Computed values

Ba2ScFeO6 in Fm-3m; PBEsol+DMFT (remark: not the ground state); maximum long-time d-shell magnetic moment in the paramagnetic phase 2.893 Bohr magnetons; largest instantaneous d-electron local moment 3.153 Bohr magnetons
Sc2HfCu in P4/mmm, +1% [001] uniaxial strain, lateral dimensions fixed; DFT-HSE06; lowest zone-centre optic mode frequency (negative when imaginary) 57.75 cm^-1
FrAgO2 in Cmcm; DFT-PBEsol; atomic volume 24.6 Å³/atom
BaPt2Zn3 in P6/mmm; DFT (LDA); atomic volume 18.4 Å³/atom
ordered SrSi1.5Ge0.5O5 in P-1, lattice parameters set to Ca2Si3GeO10 values; DFT-HSE06; calculated band gap Eg 6.40 eV
Hf2WIn in P4/mmm; SCAN+rVV10; atomic volume 19.4 Å³/atom
HgZn2Se3 in Cc; r2SCAN+SOC (remark: doubtful: it includes the strain energy of another functional's geometry); E_f -0.65 eV/atom
Zr3In2Ga in P4/mmm; DFT-PBEsol; c33 159.8 GPa; c44 86.81 GPa; free-carrier plasma energy averaged over all directions 4.711 eV; ωp (basal plane) 5.381 eV; intraband plasma frequency ωp (E ∥ c) 2.943 eV; bulk resistivity × MFP, directional mean 12.04 10⁻¹⁶ Ω m²
BiIn2SbTe6 in Pm, +3% biaxial strain in the (001) plane; r2SCAN+D3(BJ); longest In bond length in the first coordination shell 3.215 Å; out-of-plane strain ε⊥ for the (001) orientation -3.548 %
CrNi5 in P4/mmm; DFT-r2SCAN; unit-cell parameter a 2.455 Å; lattice parameter c 10.57 Å; calculated density 8.998 g cm⁻³; mean nearest-neighbor separation 2.451 Å
Mg2YLu2In in P3m1; DFT-HSE06; bulk elastic modulus 52 GPa
Ag2SiS3 in Cc, -3% uniaxial deformation along [010]; DFT-r2SCAN; unit-cell parameter a 6.726 Å; b 11.97 Å; lattice parameter c 6.514 Å; calculated density 4.465 g cm⁻³; mean nearest-neighbor separation 2.239 Å; shortest Ag–X distance (X in the first shell) 2.494 Å; vs measured: unstrained Ag2SiS3 (monoclinic, P21/c): density 4.3988 g/cm³ (calculated from X-ray cell)
LiCaBN2 in I-4m2; DFT-PBEsol; E_f -1.03 eV/atom
ordered In0.75Al0.25P0.5Sb0.5 in Cmm2; PET-OMAD-S (machine-learned potential); bulk elastic modulus 54 GPa
BaSr2O3 in Immm; HLE17 (remark: doubtful); directional harmonic mean hole mass ⟨1/mh*⟩⁻¹ 1.159 m_e
TaFe3Ni2 in Fmm2; DFT-PBEsol (remark: without LO-TO splitting); highest Γ-point phonon frequency 391 cm^-1
BaLa2SnO6 in R3, +3% [0001] uniaxial strain, lateral dimensions fixed; DFT-PBEsol; lowest zone-centre optic mode frequency (negative when imaginary) 68.00 cm^-1; mean electronic dielectric constant ε∞ 4.364; long-wavelength refractive index n∞ averaged over polarisation directions 2.089; double refraction (ne − no) -0.069
B2NP in Pmn21, +5.4% shear, axes [100] and [010]; PET-MAD-S 1.6+D3(BJ) (machine-learned potential); elastic strain energy 15.62 meV/atom; shear stress τ 10.67 GPa
ordered In0.25Al0.75Sb in Cm; DFT-HSE06; atomic volume 30.7 Å³/atom
cubic Laves phase TaCr2, +1.5% equibiaxial strain in (111); PET-OMat-S (machine-learned potential); atomic volume 14.1 Å³/atom; vs measured: unstrained TaCr2 (P63/mmc): volume 14.11 Å³/atom (diffraction)
ordered Pd2Ge0.5Si0.5 in P4/mmm; DFT-r2SCAN; E_f -0.54 eV/atom
Si3GeS8 in I-42m; DFT (LDA); largest normal-mode wavenumber at the simulation cell's Brillouin-zone center 642.1 cm^-1; energy relative to the composition-weighted average of GeS2 and SiS2 in their P42/nmc forms -0.353 meV/atom
Pb3HfTi2O9 in P4mm; mBEEF (remark: doubtful: it relaxed to a cell whose proportions differ from the given one's by over 8%); atomic volume 14.3 Å³/atom
ordered Ba0.5Sr0.5AgTeF in P4mm; DFT-r2SCAN; calculated band gap Eg 1.92 eV
MoNiCuAl in F-43m, lattice parameters set to TiNiCuAl values; HLE17; calculated band gap Eg 0.00 eV
Al2Si2TeS in P2/m; r2SCAN+rVV10 (remark: doubtful); effective mass of electrons 0.41 m_e
Hf3MoSi2 in Cmmm; DFT-r2SCAN (remark: without LO-TO splitting); highest Γ-point phonon frequency 335 cm^-1
ordered GaP0.4As0.6 in R3m; DFT-PBEsol; atomic volume 21.6 Å³/atom
Zr2VC3 in I4/mmm, lattice parameters set to Zr2TiC3 values; r2SCAN+rVV10; electronic DOS in a window of about ±0.2 eV centered on the Fermi energy 0.392 states/eV per atom
SrN3Br in P21/m; BEEF-vdW; E_f -0.84 eV/atom
Ag2TeCl6 in R-3; rVV10; atomic volume 25.6 Å³/atom
Sc4AsSe3 in Cmmm; DFT-HSE06; θD from the mean sound velocity 387.1 K